Simulation summary

SnHfS3Se (P3m1), point defect Cl_{S} (site 2 of 3), 1-in-12 replacement by optB88-vdW (remark: doubtful: it includes the strain energy of another functional's geometry) => substitution energy E_sub 0.0 eV
BaSb2O6 (P-31m) by r2SCAN => average volume per atom 16 Å3/atom; vs measured: volume = 15.59 Å³/atom (294 K, diffraction)
NiAl (R-3m) by PBE => c-axis resistivity–mean free path product 7.361 10⁻¹⁶ Ω m²
TiNbO4 (P4/mmm) by PBEsol => largest local spin magnetic moment μ_spin 0.376 μ_B
ordered Sn0.25Ge0.25Si0.5O2 (Cmm2), point defect Sn_{Si}[0] (site 2 of 2), supercell size: 24 atoms by r2SCAN => computed largest spacing between adjacent energy levels near the Fermi level 3.033 eV, computed energy gap between occupied and unoccupied states 3.033 eV
MgSnO2 (P2_1/m), (010) surface, film 3.5 angstroms in thickness by PBEsol => conduction band minimum below the vacuum level 3.0 eV
ordered In0.5Ga0.5Se, point defect Cd_{In} in a sheet, 1-in-9 replacement by r2SCAN (remark: doubtful) => ionization potential (IP) 6.2 eV
Mo2WTa (P2/m) by PBEsol => bulk modulus B_0 275 GPa
ordered Hg0.5Zn0.5S0.5Se0.5 (R3m) by PBEsol => cell parameter a 4.047 Å, c-axis lattice parameter 80.41 Å
AlBNP (P3m1), point defect Pb_{Al}, 1-in-9 replacement by PBE+D3(BJ) => substitution energy E_sub 4.3 eV
Al2InN3 (Cmc2_1), (110) surface, film 14.7 angstroms in thickness by PBE0@PBE => conduction band minimum below the vacuum level 3.1 eV
GeSSe (P3m1), sheet, 1 layer by PBEsol+D3 (remark: doubtful: the gap is so narrow that the bands may be crossed or inverted) => computed band-gap energy 0.1 eV